compound; space group; case; experiment; functional; atomic volume [A^3/atom]
tetragonal AlGa2MnLa; I-4m2, #119; -; -; DFT-r2SCAN; 20.1
hexagonal FeCsSiO4; P63, #173; -; -; DFT-PBE; 17.8
CsFe(CO3)2; R-3; -; -; DFT-HSE06; 14.2
monoclinic Bi3O4HF2; Cm, #8; non-spin-polarized; -; DFT-r2SCAN; 15.2
hexagonal Rh3Gd7; P63mc, #186; -; -; DFT-r2SCAN; 26.4
Ti6Al7; R-3m; -; -; DFT-r2SCAN; 16.1
K8Sb3; P-3m1; -; -; DFT-r2SCAN; 41.2
La4O4Se3; Amm2; no spin; La4O4Se3 (Amm2): volume 21.02 Å³/atom (298 K, diffraction); r2SCAN+rVV10; 20.9